Simulation summary

When a sheet of SnNBr is calculated with r2SCAN, the ionization energy is 6.58 eV.
When Cu3CdMg2O6 (space group P3m1) is calculated with PBE (remark: doubtful), the magnetic moment is 0.25 μB/atom.
We ran SCAN on Mo2W (space group P-3m1) (+0.5% isotropic strain within the (0001) plane) and found that its calculated band gap Eg is 0.00 eV.
When chalcopyrite silver gallium sulfide (space group I-42d) is calculated with BLYP, the mean atomic volume is 23.6 A^3/atom. As measured, AgGaS2 (I-42d) has a volume of 21.30 Å³/atom (diffraction).